Compound; Space group; System; Theory; Result; observed
GdPdGe; P-62m; -; HISS; net magnetization 2.39 μ_B/atom; -
Tl2O; R-3m; +0.75% uniaxial deformation along [11-20]; r2SCAN+D3(BJ); mean atomic volume 22.9 Å3/atom; unstrained Tl2O (R-3m): volume = 22.51 Å³/atom (diffraction)